Simulation summary

Experiment gives unstrained Si (Fd-3m) a volume of 20.02 Å³/atom (diffraction). We ran r2SCAN+D3(BJ) on simple cubic Si (+1% biaxial strain in the (111) plane) and found that its average volume per atom is 15.9 Å³/atom. We ran revPBE on lead titanium tin oxide (Pb₂TiSnO₆) (space group I4mm, No. 107) (+0.5% biaxial strain in the (001) plane) and found that its directionally averaged hole effective mass (harmonic mean) is 0.792 m0, its E_strained − E_unstrained is 0.399 meV per atom and its mean in-plane stress σ∥ (positive = tensile) is 0.800 GPa. When hafnium titanium oxide (HfTiO₂) (space group R3̄m, No. 166) is calculated with PBE (remark: doubtful: it includes the strain energy of another functional's geometry), the heat of formation is -2.18 eV/atom. When Cl1 Cu1 F1 H1 (space group R3m, No. 160) (+2% biaxial strain in the (0001) plane, other dimensions held) is calculated with LDA, the me* is 0.34 m0.